{"formula": "NaBiCo2O6", "sg": "R3", "xc": "DFT-r2SCAN", "mean atomic volume [Å3/atom]": 10.8}
{"formula": "Ba2ZnP2", "sg": "Ibam", "xc": "DFT-r2SCAN", "mean atomic volume [Å3/atom]": 28.7}
{"formula": "CsAgBr2", "sg": "Cmcm", "xc": "DFT-PBE", "mean atomic volume [Å3/atom]": 35.9, "measured": "volume = 33.86 Å³/atom (diffraction)"}
{"formula": "LiRhH3", "sg": "P63/mmc", "xc": "DFT-r2SCAN", "mean atomic volume [Å3/atom]": 8.5}
{"formula": "Li6Co3I14", "sg": "P2/m", "xc": "r²SCAN+rVV10", "mean atomic volume [Å3/atom]": 34.1}
{"formula": "K2GdF5", "sg": "Cmcm", "xc": "r²SCAN+rVV10", "mean atomic volume [Å3/atom]": 17.1}
{"formula": "Na2ZrS3", "sg": "Immm", "xc": "rev-vdW-DF2", "mean atomic volume [Å3/atom]": 20.3}
{"formula": "SrPd2Al2", "sg": "I4/mmm", "xc": "DFT-r2SCAN", "mean atomic volume [Å3/atom]": 20.6}